rVV10 run on CdHf4Mg3Ni6 (Pm, monoclinic) finished: average volume per atom = 17.0 A^3/atom
RS-DDH run on Sr3Al3Si2SbO14 (P321), -0.75% biaxial strain in the (0001) plane finished: computed direct band gap = 7.566 eV
PET-OMAD-S (machine-learned potential) run on Ag6AsPS8 (Pm, monoclinic) finished: formation energy from the elements = -0.14 eV per atom
WC run on L12 PdCu3 (Pm-3m), -1% uniaxial strain along [111] finished: density of states N(E) averaged over approximately E_F ± 0.2 eV = 0.378 states/eV per atom, ⟨v_F⟩ = 6.872 10⁵ m/s, energy difference ΔE with respect to the unstrained lattice = 0.838 meV atom⁻¹, σ_uniaxial (tensile > 0) = -2.216 GPa
PET-OMat-S (machine-learned potential) run on C2GaHf4Te (P-6m2, hexagonal) finished: B_0 = 135 GPa
PET-OMAD-S (machine-learned potential) run on CdPb6S7 (I4/mmm, tetragonal), (001) plane strained biaxially by -0.5% finished: average volume per atom = 24.8 A^3/atom
HSE run on ScTaO4 (P21), +3% shear strain between [100] and [010] finished: computed direct band gap = 4.699 eV
HSE run on Al2As2Ga3InSb4 (P1, triclinic), under uniaxial strain of +1% in the [010] direction finished: computed E_g = 0.96 eV
r²SCAN run on Ba4NbNiO8 (Cmmm, orthorhombic) finished: average volume per atom = 15.4 A^3/atom
PBE0 run on B2BaBe2F2O6Zn (P-3, trigonal) finished: computed E_g = 7.86 eV
r²SCAN+D3(BJ) run on C10H2CuF12O4 (P-1, triclinic) (remark: doubtful: two programs disagree under rVV10) finished: average volume per atom = 11.6 A^3/atom [expt.: volume = 12.02 Å³/atom (100 K, diffraction)]
TASK run on Cs2AuH5 (I4mm), -3% biaxial strain in the (001) plane finished: m_e* = 0.87 mₑ